First-principles data

DFT (r2SCAN) gives HfGe (P63/mmc) a DOS within ~0.2 eV of E_F of 0.127 states/eV per atom, an unscreened plasma energy averaged over polarisation directions of 2.752 eV, a c-axis unscreened plasma energy of 3.243 eV, an orientationally averaged ρλ figure of merit of 47.44 10⁻¹⁶ Ω m², a product of resistivity and electron mean free path in the ab plane of 56.53 10⁻¹⁶ Ω m² and a (ρλ)_c of 35.90 10⁻¹⁶ Ω m².
DFT (LDA) gives SnMgN2 (P3m1) an elastic stiffness constant C44 of 50.16 GPa, a Poisson's ratio (Hill) of 0.301, a v_L (polycrystal) of 6.373 km s⁻¹, a transverse elastic wave velocity in the polycrystal of 3.397 km s⁻¹ and a Θ_D (elastic) of 472.8 K.
DFT-PBEsol predicts that CaSc2SnO6 (R3) has an elastic stiffness constant C13 of 100.1 GPa, an elastic stiffness constant C33 of 216.6 GPa, an elastic stiffness constant C44 of 71.12 GPa, a Poisson's ratio (Hill) of 0.305, a v_L (polycrystal) of 7.370 km s⁻¹ and a transverse elastic wave velocity in the polycrystal of 3.900 km s⁻¹.
DFT (LDA) gives Pb5Sn3Rh4 (P-43m) a ΔH_f of -0.17 eV atom⁻¹.
DFT-PBEsol gives IrRh (I41/amd) a phonon contribution to the basal-plane electrical resistivity at 300 K of 5.570 micro-ohm cm, a phonon resistivity ρ_ph parallel to c at T = 300 K of 6.806 micro-ohm cm, an electron-phonon mass enhancement parameter λ of 0.374 and a mean free path of electrons at 300 K of 7.804 nm.
DFT (r2SCAN) predicts that Ba2AgCuTe2F2 (P-4m2) (at 4 GPa) has a volumetric change of -7.015 %.
MACE-MPA-0 (machine-learned potential) predicts that ZrPS (P4/nmm) has a mean atomic volume of 16.6 Å^3/atom.
DFT (r2SCAN) gives quaternary Heusler AlCoFeTi (remark: without LO-TO splitting) a highest optical phonon frequency at Γ of 366 cm⁻¹.
optPBE-vdW predicts that NiAsSe (Pmn21) has a mean atomic volume of 17.9 Å^3/atom. As measured, NiAsSe (P213) has a volume of 16.66 Å³/atom (diffraction).
DFT-PBEsol predicts that CoPSe (P213) has a mean atomic volume of 14.0 Å^3/atom.
DFT-PBEsol gives tetragonal LaC2 (I4/mmm) a DOS within ~0.2 eV of E_F of 0.330 states/eV per atom and an average band velocity magnitude at E_F of 7.379 10⁵ m/s.
SevenNet-0 (machine-learned potential) predicts that SnFe2Ge (Fm-3m) (same cell size and shape as Fe2AlGe) has a lowest zone-centre optic mode frequency (negative when imaginary) of 103.5 cm⁻¹.